La4O4TeS in Cmmm (biaxial ε_∥ = +1.6%, (100) plane) was studied in r2SCAN+D4 (remark: without LO-TO splitting), where its highest Γ-point phonon frequency equals 534 cm⁻¹.
GaGd3C in Pm-3m was studied in optPBE-vdW, where its E_form equals -0.48 eV per atom.
Within WC, NiNbB4 in Cmmm (lattice parameters set to ZrNiB4 values) is found to have a density of states within about 0.4 eV of the Fermi energy of 0.409 states/eV per atom.
V2Ba2Se2OF2 in I4/mmm was studied in GAM (remark: not the ground state), where its volume equals 20.3 Å3/atom.
Mn3HgS2Te2 in P3m1 was studied in PBEsol (remark: not the ground state), where its lowest Γ-point phonon frequency excluding acoustic modes (imaginary reported as negative) equals 19.31 cm⁻¹.
Within PET-OMat-S (machine-learned potential), NiCr4AgTe8 in F-43m is found to have a G_VRH of 14.98 GPa, a modulus of elasticity (Hill average) of 41.02 GPa, an elastic modulus C11 of 77.92 GPa, an elastic modulus C12 of 39.50 GPa, an elastic modulus C44 of 12.67 GPa and a Poisson's ratio (Voigt–Reuss–Hill average) of 0.369.
Within LDA, Ge2Si5C in Amm2 is found to have a volume of 17.5 Å3/atom.
Within HISS, CdZn4SeTe4 in R3m (+2.4% biaxial strain in the (10-10) plane) is found to have a calculated direct band gap of 1.378 eV, a strain energy E_s of 9.426 meV per atom and an average in-plane stress (tensile positive) of 2.164 GPa.
Within HSEsol, Pd2Ti2GeSi in R3m ((0001) plane strained biaxially by +2.4%, remaining dimensions unchanged) is found to have a calculated E_gap of 0.88 eV.
calcium zirconium trioxide in R-3c was studied in r2SCAN+D3(BJ), where its directional harmonic mean hole mass ⟨1/m_h*⟩⁻¹ equals 0.775 m₀.
Within PBEsol, Sc2S2Te in Immm (biaxial ε_∥ = +3%, (100) plane) is found to have a volume of 25.2 Å3/atom.
InNbHf2 in Cmmm was studied in PBEsol, where its density of states within about 0.4 eV of the Fermi energy equals 0.968 states/eV per atom and its largest normal-mode wavenumber at the simulation cell's Brillouin-zone center equals 180.5 cm⁻¹.
ZnZr2N in R3m was studied in PBEsol, where its E_form equals -1.04 eV per atom.
SrAuSb in P-6m2 was studied in HSE06, where its lowest Γ-point phonon frequency excluding acoustic modes (imaginary reported as negative) equals 38.12 cm⁻¹.
NiAl2 in P-3m1 was studied in HSEsol, where its density of states within about 0.2 eV of the Fermi energy equals 0.286 states/eV per atom and its Fermi-surface average of v_F equals 8.057 10⁵ m/s.
Within r²SCAN, Ni5Ta in P-62m is found to have a unit-cell edge length a of 4.428 Å, a unit-cell parameter c of 4.057 Å, a density of 11.43 g/cm3, a mean nearest-neighbour (NN) spacing of 2.488 Å, a shortest Ni–neighbor distance in the first coordination shell of 2.470 Å and a d_max from Ni to its first coordination shell of 2.741 Å.
Within LDA, InSc2N3 in Immm (under uniaxial strain of +2% in the [100] direction) is found to have a calculated E_gap of 1.05 eV.
chalcopyrite AgAlSe2 in I-42d (+2% uniaxial strain along [100]) was studied in r²SCAN, where its unit-cell parameter c equals 10.82 Å, its density equals 4.921 g/cm3, its mean nearest-neighbour (NN) spacing equals 2.466 Å, its shortest Ag–neighbor distance in the first coordination shell equals 2.671 Å, its d_max from Ag to its first coordination shell equals 2.675 Å and its mean lateral strain ε_lat equals -0.820 %. Measurements on unstrained AgAlSe2 (chalcopyrite, I-42d) find a = 5.968, c = 10.77 Å (298 K) and a density of 5.07 g/cm³ (X-ray).
MgSnP2 in I-42d (+3.6% uniaxial strain along [110], other dimensions held) was studied in r²SCAN, where its lowest Γ-point phonon frequency excluding acoustic modes (imaginary reported as negative) equals 93.95 cm⁻¹, its mean high-frequency relative permittivity equals 8.285 and its n_∞ (orientational average) equals 2.878.
ilmenite-type ZnSnO3 in R-3 was studied in LDA, where its calculated E_gap equals 1.50 eV. When it is measured, the optical gap is 3.7 eV (at an unstated temperature, by optical absorption).
Sn2InCu6Rh3 in C2/m (+4.5% [010]/[100] shear strain) was studied in HISS, where its density of states within about 0.4 eV of the Fermi energy equals 0.314 states/eV per atom, its strain energy E_s equals 4.914 meV per atom and its shear stress σ_s equals 2.430 GPa.
Within PBEsol, ordered Sr0.2Ca0.8S in C2/m is found to have a directional harmonic mean hole mass ⟨1/m_h*⟩⁻¹ of 0.476 m₀.
Within PET-OMat-S (machine-learned potential), PtCa2H4 in I4/mmm is found to have a volume of 12.4 Å3/atom.
GdCuO2 in P63/mmc was studied in HSE06, where its lowest Γ-point phonon frequency excluding acoustic modes (imaginary reported as negative) equals 31.35 cm⁻¹.
In2KClBr2 in I4/mmm was studied in r²SCAN, where its mean high-frequency relative permittivity equals 4.592 and its n_∞ (orientational average) equals 2.143.
HfCuN2 in I4_1/amd was studied in r²SCAN (remark: without LO-TO splitting), where its highest Γ-point phonon frequency equals 645 cm⁻¹.
Within SevenNet-0 (machine-learned potential), InGaZnO4 in R3m is found to have a volume of 12.2 Å3/atom.
Within r²SCAN, LaNi2BiC in Cmcm is found to have a lowest Γ-point phonon frequency excluding acoustic modes (imaginary reported as negative) of 56.99 cm⁻¹.
Within HSE06+D3(BJ), PtSnTiS6 in P3m1 (lattice parameters set to HfSnPtS6 values) is found to have a calculated E_gap of 0.89 eV.
Within r²SCAN, hexagonal molybdenum monophosphide (biaxial ε_∥ = -2%, (11-20) plane) (remark: without LO-TO splitting) is found to have a highest Γ-point phonon frequency of 429 cm⁻¹. Experimentally, unstrained MoP (P-6m2) has a highest zone-centre phonon of 409 cm⁻¹ (single crystal, Raman at room temperature).
Within r2SCAN+D3(BJ)-ATM, SrAu2Zn in R-3m is found to have an E_form of -0.60 eV per atom.
Pt5InGa in P4/mmm was studied in r²SCAN (remark: doubtful), where its room-temperature resistivity equals 18.9 μΩ·cm.